First-principles data

With r2SCAN, we obtain for Mo$_{3}$Ta$_{4}$W$_{2}$ (#164) a bulk resistivity at room temperature of 6.2 μΩ·cm.

With HSE06, we obtain for Mg2B3 (C2/m) (remark: doubtful: it relaxed to a cell whose proportions differ from the given one's by over 8%) a calculated energy gap of 0.00 eV.

Calculations on F$_{6}$InThTl (#174) (+3% biaxial strain in the (0001) plane) with HSE06 yield a lowest optical phonon frequency at Γ (imaginary shown as negative) of -34.35 cm^-1.

With BEEF-vdW, we obtain for O$_{2}$RbSc (#194) (at 3 GPa) a calculated energy gap of 3.60 eV.

Calculations on Ba$_{2}$GeO$_{6}$Pb (#4) with vdW-DF2 yield an electron band mass of 0.55 m₀.

Calculations on alpha-AlNaO$_{2}$ with r2SCAN yield a formation energy from the elements of -2.85 eV/atom. In experiments on AlNaO2 (Pna21), the formation enthalpy is -1137.3 kJ/mol (298 K).

Calculations on TiZrW2Si2 (I4mm) with r2SCAN (remark: without LO-TO splitting) yield a top zone-centre optical mode of 394 cm^-1.

Calculations on cubic perovskite MgO$_{3}$Ti with r2SCAN yield a volume of 11.0 A^3/atom. When MgO3Ti (R-3) is measured, the volume is 10.26 Å³/atom (diffraction).